1. WMoSe4 (P-6m2), +1% (0001) biaxial strain: GFN1-xTB (tight binding) hole conductivity effective mass (directional harmonic mean) 0.631 m_0, elastic strain energy 2.098 meV/atom, direction-averaged in-plane stress σ_ip (positive for tension) 1.735 GPa
2. moissanite-6H (silicon carbide): DFT (PBE) hole conductivity effective mass (directional harmonic mean) 0.616 m_0 [measured: hole mass 1 m_e (6H, p-type, Hall measurements)]
3. Ni2MnGa (Fm-3m): PET-OMat-S (machine-learned potential) formation energy from the elements -0.30 eV per atom [measured: formation enthalpy -119 kJ/mol (give or take 0.04, by high-temperature direct reaction calorimetry)]
4. Cd3ZnTe4 (Cm), -1.5% (001) biaxial strain: DFT (PBEsol) average volume per atom 32.1 A^3/atom
5. TiWMo2Si8 (I-4m2): SCAN (remark: doubtful: the average over energy may be far from the value at the Fermi level itself, and can even change the other way) average DOS within approximately ±0.4 eV of the Fermi level 0.294 states/eV per atom
6. Hf2Nb2TiC5 (R3m): DFT (PBEsol) average volume per atom 11.3 A^3/atom
7. Ga2AlP3 (I-4m2): PET-MAD-S 1.6 (machine-learned potential) G_H 48.41 GPa, E_VRH 120.5 GPa, stiffness matrix element C11 152.3 GPa, stiffness matrix element C12 26.27 GPa, stiffness matrix element C13 57.32 GPa, stiffness matrix element C33 122.8 GPa
8. Ge4S3Te (R-3m): DFT (PBEsol) (remark: without LO-TO splitting) ω_max(Γ) 245 cm⁻¹
9. SbSI (antimony sulfoiodide) (Pnma): PBE+D3(BJ) (remark: doubtful) hole conductivity effective mass (directional harmonic mean) 0.589 m_0
10. Se (selenium) (P3121), +3% (0001) biaxial strain: PBE+D3(BJ) (remark: without LO-TO splitting) ω_max(Γ) 209 cm⁻¹ [measured: unstrained Se (P3221): highest zone-centre phonon 237 cm⁻¹ (Raman-active A1 mode)]
11. AlScTa2O8 (P2): DFT (PBE) hole conductivity effective mass (directional harmonic mean) 1.944 m_0
12. 2H-MoTe2 (P63/mmc), +3.6% uniaxial strain along [1-100]: rVV10 calculated band gap E_g 0.60 eV [measured: unstrained MoTe2 (P63/mmc): band gap 1.0 eV (indirect, bulk)]
13. TiTaSi2 (Immm), +2% biaxial strain in the (010) plane: DFT (PBE) average volume per atom 15.6 A^3/atom
14. CaCu5-type YCo5, -1% (10-10) biaxial strain: MACE-MPA-0 (machine-learned potential) average volume per atom 13.7 A^3/atom [measured: unstrained YCo5 (P6/mmm): volume 14.02 Å³/atom (diffraction)]
15. Sr2TaO2S2 (Imm2): MACE-MPA-0 (machine-learned potential) lowest Γ-point phonon frequency excluding acoustic modes (imaginary reported as negative) -72.76 cm⁻¹
16. CuAlTe2 (copper aluminum ditelluride) (P3m1), 4 GPa: DFT-LDA (remark: without LO-TO splitting) ω_max(Γ) 388 cm⁻¹
17. Al5B2P7 (R3m): DFT (PBEsol) formation energy from the elements -0.31 eV per atom
18. AlBN2 (R3m), +2% biaxial strain in the (0001) plane, other dimensions held: PET-OMat-S (machine-learned potential) lowest Γ-point phonon frequency excluding acoustic modes (imaginary reported as negative) 306.2 cm⁻¹
19. HfZr2SnO8 (P-4m2), lattice fixed to that of HfZr2TiO8: DFT (PBEsol) mean nearest-neighbour distance 2.045 Å, average Sn-site bond length (4 nearest neighbors) 2.046 Å
20. YSc2Ga2N5 (R-3m): mBJ electron effective mass 0.52 m_0
21. TiMnGa2 (Cmmm): SevenNet-l3i5 (machine-learned potential) (remark: without LO-TO splitting) ω_max(Γ) 274 cm⁻¹
22. CaLuMn2O6 (Pmc21): DFT (r2SCAN) calculated k-mesh bandgap (can be wider than the actual bandgap, values under 0.1 eV given as 0) 0.00 eV
23. Mg3Sb2 (magnesium antimonide) (P-3m1): GW (G0W0 from PBE) calculated minimum vertical band gap 1.672 eV
24. Sb4S3Se3, 2D sheet: DFT (PBE) (remark: doubtful) IP 5.55 eV